Calculated properties

formula; space group; case; theory; result; expt.
skippenite (Bi₂Se₂Te); -; +1.5% (0001) biaxial strain; HSE06+D3(BJ); calculated band gap 1.0 eV; unstrained Bi2Se2Te (alloy, R-3m): band gap = 0.25 eV (ARPES at 10-80 K)
TiHfS3Se; P3m1; -; HSE06; calculated band gap 0.6 eV; -
NbRu7; Fmm2; -; GFN1-xTB (tight binding); lowest zone-center optical phonon frequency (negative if imaginary) 94.39 1/cm; -
Ta2O5; Cmmm; at 4.5 GPa; PBEsol; "longest O bond length in the first coordination shell 2.182 Å; volume change -1.867 %"; -